First-principles data

InGa3Se3S in No. 156, +1.5% [1-100] uniaxial strain / PET-MAD-S 1.6+D3(BJ) (machine-learned potential) (remark: without LO-TO splitting) / highest phonon wavenumber at q = 0 (without LO–TO splitting) 311 cm-1
hexagonal close-packed Ru, +1.5% biaxial strain parallel to (10-10) / DFT (LDA) / electronic density of states near the Fermi level (within about 0.2 eV) 0.845 states/eV per atom / Fermi-surface average of v_F 6.281 10⁵ m/s
rhombohedral Bi in No. 166 / MACE-MPA-0 (machine-learned potential) / volume 37.0 Å³ per atom; vs observed: volume 34.99 Å³/atom (4 K, diffraction)
Hf3Zr3WN7 in No. 107 / PET-OMAD-S (machine-learned potential) / ΔH_f -1.66 eV atom⁻¹
Pd in Fd-3m / DFT (PBEsol) / electronic density of states near the Fermi level (within about 0.2 eV) 1.715 states/eV per atom
ZrSnN2Cl2, sheet, biaxial in-plane strain ε = +2% / DFT (PBEsol) / E_strain 8.078 meV/atom / average in-plane stress (tensile positive) 3.518 N/m
Pb2HfSnO6 in No. 123 / DFT (PBE) (remark: doubtful) / m_h* (harmonic average over directions) 0.490 m_e
In6AlP3Sb4 in No. 160 / DFT (PBE) / volume 31.1 Å³ per atom
Co3PtSi4 in No. 146 / SevenNet-l3i5 (machine-learned potential) / bulk modulus B 228 GPa
MoPt9 in P-6m2, on the lattice of MoRu9 / DFT (PBEsol) / electronic density of states near the Fermi level (within about 0.2 eV) 1.363 states/eV per atom
WReSe4 in No. 187 / DFT (LDA) / electronic density of states near the Fermi level (within about 0.2 eV) 0.630 states/eV per atom / maximum local spin moment 0.000 Bohr magnetons
Ni5Al3 in Cmmm, -1% biaxial strain in the (001) plane / DFT (PBE) (remark: doubtful: the k-mesh, or the interpolation on it, may be too coarse) / electronic density of states near the Fermi level (within about 0.2 eV) 0.479 states/eV per atom